Simulation summary

| crystal | space group | system | theory | remark | result | lab value |
|---|---|---|---|---|---|---|
| CsNaPb2Br6 | P4/mmm | at 1 GPa | HSEsol | - | calculated smallest direct gap 2.018 eV | - |
| 1T-NbSe2 | - | -1.5% biaxial strain in the (0001) plane | PBE+D3(BJ) | - | volume 20.2 Å³ per atom | unstrained NbSe2 (P-6m2): volume 22.24 Å³/atom (diffraction) |
| α-Li2O | - | +2.4% biaxial strain in the (001) plane | DFT (PBEsol) | - | static dielectric constant 8.1 | unstrained Li2O (Fm-3m): static permittivity 6 (at 7-15 GHz, before irradiation, microwave cavity perturbation) |
| TlI | - | nanosheet, +2% biaxial strain in its plane | DFT (r2SCAN) | - | lowest optical phonon at the zone centre (negative if imaginary) 19.85 cm⁻¹ | - |
| LiBiTe2 | R3m | - | DFT (PBE) | - | calculated smallest direct gap 1.227 eV | - |
| WVO4 | Cmmm | no spin | vdW-DF2 | - | density of states within about 0.4 eV of the Fermi level 0.733 states/eV per atom; energy relative to the ferromagnetic start 342.8 meV per V atom | - |
| KSrFe4As4 | C2/m | - | DFT (PBEsol) | - | calculated band gap 0.00 eV | - |
| LiCuMn2O4 | P-1 | - | DFT (PBE) | - | magnetic moment 1.00 μB per atom | - |
| cubic VC | - | - | DFT (LDA) | - | density of states within about 0.2 eV of the Fermi level 0.530 states/eV per atom; mean Fermi velocity 4.895 10⁵ m/s; shear modulus (Hill average) 237.6 GPa; Young's modulus (Hill average) 580.4 GPa; elastic constant C11 746.1 GPa; elastic constant C12 148.4 GPa | shear modulus 163 GPa (polycrystal, 298 K), Young's modulus 430 GPa (cubic) |
| beta-Sn3N4 | P6_3/m | started as P63 | DFT (r2SCAN) | - | volume 16.7 Å³ per atom | - |
| TiSiO4 | Cmmm | +1.5% uniaxial strain along [001] | hybrid DFT (HSE06) | - | calculated smallest direct gap 2.695 eV | - |
| Fe4Co3Ni | Pmm2 | +2% biaxial strain in the (010) plane | DFT (PBE) | - | magnetic moment 1.96 μB per atom | - |
| γ-TiH | P4_2/mmc | - | WC | - | volume 9.7 Å³ per atom | - |
| wurtzite MgSe | - | - | DFT (PBEsol) | - | bulk modulus 48 GPa | MgSe (Fm-3m): bulk modulus 62.8 GPa (powder, energy-dispersive X-ray diffraction under pressure) |
| Cr2Cu2C | P4/mmm | - | DFT (PBE) | not the ground state; doubtful | formation energy 0.44 eV per atom | - |
| ScAlN2 | P4/mmm | -1.5% biaxial strain in the (100) plane | GW (G₀W₀@PBE) | - | calculated band gap 1.58 eV | - |
| LiAlTi2O6 | Pmm2 | - | DFT (PBE) | - | formation energy -2.71 eV per atom | - |
| Zr4Al3C6 | P6_3/mmc | -1% uniaxial strain along [11-20] | DFT (r2SCAN) | - | density of states within about 0.4 eV of the Fermi level 0.086 states/eV per atom; energy relative to the unstrained cell 1.564 meV/atom; uniaxial stress, positive in tension -4.048 GPa | - |
| Sr2GdBiO6 | P2_1/c | - | PBE+U | - | largest spin moment on one atom 6.830 μB | - |
| Mg2HgS2Se | Cm | - | DFT (r2SCAN) | - | bulk modulus 56 GPa | - |
| BiVSe4 | P2_1/m | started as P21 | DFT (PBEsol) | doubtful | hole mass (harmonic mean over directions) 0.643 m_e | - |
| CdZn4SSe4 | R3m | - | revPBE+D3(BJ) | - | hole mass (harmonic mean over directions) 0.341 m_e | - |
| NaCl-type SnSe | - | - | DFT (r2SCAN) | - | bulk modulus 54 GPa | SnSe (alpha-SnSe, GeS type, orthorhombic Pnma): bulk modulus 31.1 GPa (synchrotron powder XRD in DAC) |
| HfS2 | - | sheet | DFT (r2SCAN) | - | calculated smallest direct gap 2.444 eV | - |